## ZnCN2 (space group R3m)
r2SCAN results
average volume per atom: 12.2 Å³ per atom
experiment: ZnCN2 (I-42d): volume = 13.16 Å³/atom (293 K, diffraction)

## HfS3 (space group P21/m)
r2SCAN results
Fröhlich coupling constant for electrons: 0.81
large electron polaron binding energy: 27.4 meV
mean longitudinal optical phonon energy ħω_LO: 34 meV
optical dielectric constant entering the Fröhlich polaron model: 6.44
static dielectric constant ε_0 in the Fröhlich polaron model: 9.6

## Bi₂InAlS₅ (space group P3m1, trigonal)
optB86b-vdW results
average volume per atom: 24.2 Å³ per atom

## ScAlMoO₆ (space group P321, trigonal)
a learned potential, on a structure that the potential relaxed and DFT didn't results
volume of the MLFF-optimized structure without DFT optimization: 10.43 Å³ per atom
MLFF formation energy E_form of the MLFF-optimised structure without DFT re-optimisation: -2.893 eV/atom
MLIP energy above competing phases (MLIP-relaxed structure, no DFT relaxation): 76 meV atom⁻¹

## CsBiO2 (space group C2/c)
HSE06 results
computed minimum direct band gap: 3.44 eV
ρ: 6.13 g/cm^3

## Cd4AlPS4 (space group I-4)
HSE06 results
computed minimum direct band gap: 2.13 eV

## KCuP₃ (space group Cmmm, orthorhombic)
r2SCAN results
magnetic moment: 0.00 μ_B/atom

## AlPaTiO₆ (space group P312, trigonal)
r2SCAN, of the electrons alone, at long wavelengths results
index of refraction: 2.262
Δn: 0.028

## dipotassium triselenide (space group Cmc2₁, orthorhombic)
an optimally tuned hybrid with spin-orbit coupling results
computed bandgap energy: 2.12 eV

## diantimony trisulfide (space group R-3m, rhombohedral)
r2SCAN results
ρ: 4.44 g/cm^3
cohesion energy: 3.01 eV/atom
experiment: Sb2S3 (Pnma): cohesive energy = 3.12 eV per atom (heats of formation); Sb2S3 (stibnite, Pnma): density = 4.56 g/cm³

## SrZn(CN₂)₂ (space group I-42d, tetragonal)
PBEsol results
ΔE_f: -0.48 eV/atom

## PtTe (space group R-3m, rhombohedral)
r2SCAN results
ρ: 10.89 g/cm^3
energy relative to competing phases: 143 meV atom⁻¹
cohesion energy: 4.21 eV/atom
electronic density of states at the Fermi level N(E_F): 0.50 per eV per atom

## CuSi₂P₃ (space group Cmc2₁, orthorhombic)
HSE06+D3 results
computed bandgap energy: 1.45 eV

## Li₄Ge₃Te₆ (space group C2, monoclinic)
r2SCAN, of the electrons alone, at long wavelengths results
Δn: 0.529
index of refraction: 3.182

## LiTlMoO₄ (space group R3, rhombohedral)
r2SCAN results
ε(0): 11.6

## Zr5Os (space group C2/m)
PBEsol with the coupling to phonons results
electronic heat capacity coefficient γ_el: 32.91 mJ/(mol K²)